{"compound": "RbCaIrH₆", "space_group": "F-43m, No. 216", "method": "DFT-r2SCAN", "density [g/cm³]": 4.65, "cohesive energy [eV/atom]": 3.20}
{"compound": "tungsten(VI) oxide", "space_group": "R3c, No. 161", "method": "r2SCAN+U", "density [g/cm³]": 7.15, "energy above competing phases [meV/atom]": 9, "measured": "WO3 (P21/c): density 7.16 g/cm³ (crystalline, approximate)"}
{"compound": "ScSiS", "space_group": "P4/nmm, No. 129", "method": "linear response in PBEsol", "electron-phonon coupling λ": 0.38}
{"compound": "HfZrF₈", "space_group": "C2, No. 5", "method": "rev-vdW-DF2", "formation energy [eV per atom]": -3.8}
{"compound": "NaMgAs", "space_group": "P4/nmm, No. 129", "system": "start: r²SCAN", "method": "derived from G0W0@r2SCAN", "calculated mismatch between the G0W0 gap and 2.3 eV [eV]": 0.06}
{"compound": "YIrP", "space_group": "I4₁md, No. 109", "method": "DFT-r2SCAN", "density [g/cm³]": 9.26, "energy above competing phases [meV/atom]": 11, "cohesive energy [eV/atom]": 6.22, "states at Fermi level [per eV per atom]": 0.45}
{"compound": "CsBr2Cl", "space_group": "P4/nmm", "method": "r2SCAN+rVV10", "calculated least direct gap [eV]": 2.01}
{"compound": "thorium monoselenide", "space_group": "Pm-3m, No. 221", "method": "r2SCAN+rVV10", "volume [Å³ per atom]": 24, "measured": "ThSe (Fm-3m): volume 25.19 Å³/atom (diffraction)"}
{"compound": "TiMnCo3Ge", "space_group": "P3m1", "method": "DFT-PBEsol", "phonon-limited resistivity at 300 K along the best direction [μΩ cm]": 35.12, "mean spin polarisation of a current that phonons alone scatter [%]": 100, "size of the mean spin polarisation of a current that phonons alone scatter [%]": 100, "largest spin polarisation along any direction of a current that phonons alone scatter [%]": 100}
{"compound": "LaLuSc4Ru2", "space_group": "Cm", "method": "DFT-r2SCAN", "formation energy [eV per atom]": -0.3}
{"compound": "spinel Y₂CdSe₄", "method": "DD-r2SCANH with spin-orbit coupling", "excess of the least direct gap over the band gap by DD-r2SCANH [eV]": 0.00}
{"compound": "InGa₃AsP₃", "space_group": "Amm2, No. 38", "method": "r2SCAN+rVV10", "density-of-states mass of the electrons [mₑ]": 0.13, "electron mass in the lightest direction [mₑ]": 0.11, "electron mass in the heaviest direction [mₑ]": 0.16, "electrons' distance to the next band at their edge [eV]": 0.35, "density-of-states mass of the holes [mₑ]": 0.50, "hole mass in the lightest direction [mₑ]": 0.13}